Calculated properties

- DyVO4 (I41/amd): HSEsol calculated electronic band gap 3.7 eV [experiment: optical gap 3.72 eV (roughly, at an unstated temperature, by diffuse reflectance, on a polycrystal)]
- orthorhombic PbO: evGW0@PBEsol calculated electronic band gap 2.7 eV [experiment: band gap 2.7 eV (orthorhombic, indirect)]
- Ag2 Hg1 Sn1 Te4 (Fmm2): HSE12 calculated electronic band gap 0.5 eV
- Zr$_{3}$CuAl$_{3}$Si$_{2}$ (P$\bar{6}$2m), (10$\bar{1}$0) facet, 17.4 Å film: r²SCAN calculated electronic band gap 0.0 eV
- CaPt$_{2}$GaSn (P4/nmm), (100) facet, 8.5 Å film: v2-sregTM calculated electronic band gap 0.0 eV
- AgIn$_{5}$Sb (I4mm), (100) facet, 8.2 Å film: HSE12s calculated electronic band gap 0.0 eV
- LuGaO$_{3}$ (R$\bar{3}$c): MVS calculated electronic band gap 5.1 eV
- MgTiO$_{3}$ (P$\bar{1}$), (001) facet, 10.1 Å film: sX-LDA calculated electronic band gap 5.2 eV [experiment: bulk MgTiO3 (R-3): band gap 3.7 eV (298 K)]